* ZnAl₂SnO₆ (space group P-3m1), under biaxial strain of +1.6% in the (0001) plane: HSE06+D3(BJ) calculated band-gap energy 0.40 eV
* ordered Ta₀.₅Nb₀.₅Ru₂Pt (space group I4/mmm): optPBE-vdW calculated band-gap energy 0.00 eV
* W2AlNi (space group Pmm2), on the lattice of W2IrNi: DFT-PBEsol calculated band-gap energy 0.00 eV
* K2SICl3Br2 (space group Fmm2): DFT-PBEsol calculated band-gap energy 1.11 eV
* LiCl (space group F-43m): hybrid DFT (HSE06) calculated band-gap energy 7.38 eV [experiment: LiCl (Fm-3m): band gap = 9.5 eV (approximate, exciton absorption not clearly separated, optical absorption)]
* 6H-SiC (space group P63mc), +1% biaxial strain in the (11-20) plane: GFN1-xTB (tight binding) calculated band-gap energy 2.20 eV [experiment: unstrained SiC (6H, P63mc): band gap = 3.02 eV (indirect)]
* Nb₆C₂ON₃ (space group Cm), under biaxial strain of +2.4% in the (001) plane: r2SCAN+SOC calculated band-gap energy 0.00 eV
* ZrMoSe₃Te (space group P3m1), [1-100], [0001] shear strain component = +1.5%: hybrid DFT (HSE06) calculated band-gap energy 0.00 eV
* CaIn₂O₄ (space group Fd-3m), under biaxial strain of -3.6% in the (001) plane, other dimensions fixed: WC calculated band-gap energy 2.37 eV [experiment: unstrained CaIn2O4 (Pnma): band gap = 3.2 eV (powder, approximate, RuO2-loaded photocatalyst)]
* β-CdP₂ (space group P4₃2₁2): r2SCAN-L calculated band-gap energy 1.57 eV [experiment: band gap = 2.06 eV (single crystal, 300 K)]
* Si3Ge7 (space group R3m), -2% biaxial strain in the (0001) plane: r2SCAN+SOC calculated band-gap energy 0.35 eV
* LaScInN₃ (space group P2/m): HISS calculated band-gap energy 1.78 eV
* FrLiCuPo₂ (space group I-4m2): DFT (r2SCAN) calculated band-gap energy 0.00 eV
* Ta2CrIr (space group P4/mmm): TASK calculated band-gap energy 0.00 eV
* MgIn₂GeN₄ (space group I-42m), under biaxial strain of -1.5% in the (100) plane: GLLB-SC calculated band-gap energy 1.99 eV
* ScGaAlN₃ (space group I4mm), under 2.5 GPa pressure: DD-PBE0 calculated band-gap energy 1.52 eV